r²SCAN run on HfTi₃Si₄ in Pmc2₁ finished: density of states within about 0.4 eV of the Fermi energy = 0.353 states/eV per atom, relative energy E_rel (reference: Pm ordering) = 6.520 meV atom⁻¹
GGA-PBE run on Ca₂MgPbGe₂ in P-4m2, under biaxial strain of +1.2% in the (110) plane finished: relative change in the (110) interplanar spacing = -0.617 %
r²SCAN run on In₃Sb in Pmm2, under biaxial strain of -2.4% in the (100) plane (remark: doubtful) finished: density of states within about 0.2 eV of the Fermi energy = 0.416 states/eV per atom, average vF = 7.941 10⁵ m/s, total energy per atom referenced to zero strain = 7.193 meV atom⁻¹
HSE run on WS₂, 2D sheet, isotropic in-plane strain of +0.75% (remark: doubtful: the step to a band edge, which was taken from another method's bands, may not hold here) finished: conduction band minimum below the vacuum level = 3.88 eV
HSE06@PBE run on ZnSiN₂ in R3m, -3% (0001) biaxial strain, out-of-plane dimension fixed finished: calculated smallest valence-to-conduction band gap at the same k-point = 2.353 eV
LDA run on Ba2HfPbO6 in Cmmm, on the lattice of Sr2HfPbO6 finished: calculated electronic band gap = 0.84 eV
MACE-MPA-0 (machine-learned potential) run on InI in Cmcm finished: G_VRH = 5.58 GPa, VRH-averaged elastic modulus E = 14.33 GPa
GGA-PBE run on HfZrSi₂O₈ in C222, uniaxial [100] strain of -1% (remark: without LO-TO splitting) finished: highest phonon wavenumber at q = 0 (without LO–TO splitting) = 870 cm⁻¹ [measured: unstrained HfZrSi2O8 (alloy, I41/amd): highest zone-centre phonon = 1014 cm⁻¹ (Raman spectroscopy)]
LDA run on TiVMnFe in P4mm, 2.5 GPa finished: average vF = 3.449 10⁵ m/s
GLLB-SC run on TiGe2O6 in C2, +3% uniaxial strain along [001] (remark: doubtful) finished: hole effective mass (harmonic mean over directions) = 5.840 mₑ
AM05 run on LaLuTaNbO8 in P2, -1% biaxial strain in the (010) plane finished: hole effective mass (harmonic mean over directions) = 1.950 mₑ
GGA-PBEsol run on In3Li5O4 in C2/m, at 5 GPa finished: atomic volume = 11.8 A^3/atom
GGA-PBEsol run on PtCo₂NiB₄ in Pm, -1.5% (100) biaxial strain, out-of-plane dimension fixed finished: density of states within about 0.2 eV of the Fermi energy = 0.508 states/eV per atom, total energy per atom referenced to zero strain = 7.991 meV atom⁻¹, average in-plane normal stress (+ tensile, − compressive) = -10.41 GPa
PET-OMat-S (machine-learned potential) run on TaAg in Cmmm finished: wavenumber of the lowest-lying optical phonon at the Brillouin zone centre (negative if imaginary) = -32.69 cm⁻¹
GGA-PBEsol run on CHfSiO₆ in P1, under biaxial strain of +2% in the (100) plane (remark: doubtful) finished: hole effective mass (harmonic mean over directions) = 2.536 mₑ
r²SCAN+rVV10 run on ScB₂N₃ in Fmm2 finished: atomic volume = 9.9 A^3/atom
TASK run on CdCl2-type NiCl₂, under biaxial strain of -2% in the (0001) plane finished: largest local spin magnetic moment μ_spin = 1.621 μB [measured: unstrained NiCl2 (R-3m): ordered moment = 2.11 μB (for Ni)]
GGA-PBEsol run on Pb₂ScTaO₆ in Amm2 finished: total (electronic + ionic) dielectric constant = 52.4 [measured: PbSc0.5Ta0.5O3 (alloy): static permittivity = 2000 (ceramic, 313 K, at 1 kHz, under 4 V/um bias)]
MACE-MPA-0 (machine-learned potential) run on PdCuNiSn in Pmn2₁ (remark: without LO-TO splitting) finished: highest phonon wavenumber at q = 0 (without LO–TO splitting) = 203 cm⁻¹
revTPSS run on InAlN₂ in P3m1 finished: atomic volume = 13.1 A^3/atom
r²SCAN run on PdAuAgIn in R-3m (remark: doubtful: it includes the strain energy of another functional's geometry) finished: formation energy from the elements = -0.24 eV per atom
PET-OMat-S (machine-learned potential) run on IrRu₇Ge₂Si₆ in Pm (remark: without LO-TO splitting) finished: highest phonon wavenumber at q = 0 (without LO–TO splitting) = 406 cm⁻¹
GGA-PBE run on Na₈VP₄ in Fd-3m finished: formation energy from the elements = -0.41 eV per atom
r²SCAN run on SrFe2HfO6 in R32 finished: largest local spin magnetic moment μ_spin = 4.141 μB
GGA-PBE run on rock-salt CsI, under biaxial strain of +1% in the (111) plane finished: atomic volume = 61.3 A^3/atom [measured: unstrained CsI (Pm-3m): volume = 47.62 Å³/atom (diffraction)]
PET-OMAD-S (machine-learned potential) run on Hf₅TiN₆ in P4/mmm, uniaxial [100] strain of +1% finished: atomic volume = 11.1 A^3/atom
GGA-PBE run on Sr₂HfGeO₆ in Fm-3m finished: total (electronic + ionic) dielectric constant = 31.1
GGA-PBEsol run on Fe₂CoNi in Pmmm finished: magnetic moment = 1.79 μB per atom
r²SCAN run on cubic SrSnO3 in Pm-3m finished: formation energy from the elements = -2.48 eV per atom
PET-MAD-S 1.6 (machine-learned potential) run on WTi3Si4 in Pmm2, -3% uniaxial strain along [001] finished: atomic volume = 14.6 A^3/atom
GGA-PBE run on W2GeSi in P-6m2 finished: density of states within about 0.2 eV of the Fermi energy = 0.322 states/eV per atom, average vF = 4.688 10⁵ m/s
GGA-PBEsol run on AlBAs2 in R3m finished: atomic volume = 18.2 A^3/atom